MACE-MPA-0 (machine-learned potential) run on ordered Sn₀.₅Ge₀.₂₅Si₀.₂₅ in P3̄m1 finished: V/N = 28.4 A^3/atom
DFT-r2SCAN run on NiAu₅In₄ in C2/m finished: V/N = 20.4 A^3/atom
DFT-HSE06 run on Sr2MgGa3Sn4 in P-4m2, neutral Mg-on-Sr antisite, 30-atom cell finished: electronic density of states near the Fermi level (within about 0.4 eV) = 0.314 states/eV per atom
PBEsol+U run on La₂PdCuO₆, (112̄0)-cut slab, thickness t ≈ 8 Å finished: electronic density of states near the Fermi level (within about 0.2 eV) = 0.326 states/eV per atom, spin polarisation of the electronic states near the Fermi level = 14.11 %, largest local spin magnetic moment μ_spin = 0.359 Bohr magnetons
DFT-PBEsol run on ordered Cd₀.₄Zn₀.₆S₀.₄Te₀.₆ in R3m finished: E_f = -0.46 eV atom⁻¹
HISS run on Zr₃CuAl₃Ge₂ in P6̄2m, neutral vacant Al site, 27-atom simulation cell finished: electronic density of states near the Fermi level (within about 0.4 eV) = 0.364 states/eV per atom
PET-OMAD-S (machine-learned potential) run on Cu₃PtZn in C2/c finished: E_f = -0.20 eV atom⁻¹
LAK run on PbO in Pnma, sheet, 1 layer finished: average electron effective mass = 0.35 mₑ
DFT-PBEsol run on zircon-type HoAsO₄, (110) facet, 10.0 Å slab finished: ionization potential (IP) = 6.72 eV
DFT-r2SCAN run on K₂ZrF₆ in C2/c finished: V/N = 14.4 A^3/atom [experiment: volume = 14.49 Å³/atom (295 K, diffraction)]
WC run on Hf₃NbAl₈ in Cm, Zn dopant on an Al site (site 2 of 4), 1 of 24 replaced finished: electronic density of states near the Fermi level (within about 0.4 eV) = 0.388 states/eV per atom
DFT-HSE06 run on Ga3Al3P4As2 in P-4m2, Hg substituting for Ga (next to 4 As), 1 in 12 (remark: doubtful) finished: total spin magnetic moment of the cell = 1 Bohr magnetons
DFT-PBEsol run on YbOs₂Si₂ in I4/mmm, Ge dopant on a Si site, 1 of 10 replaced finished: ΔE_sub = 0.67 eV
DFT-r2SCAN run on MgTl₂SiTe₄ in I4̄2m, (100) facet, 16.7 Å slab finished: E_vac − E_CBM = 4.59 eV
WC run on ScBiSe₃ in P2₁/m, (010) facet, 5.9 Å slab finished: E_vac − E_CBM = 4.20 eV
DFT-PBEsol run on Fe₃RuCoNi₂ in Amm2 (remark: doubtful: the cell and its end members may not have kept one structure) finished: Fe₄CoNi₂–Ru₄CoNi₂ mixing energy (Fmm2 endmembers as reference) = 63.11 meV atom⁻¹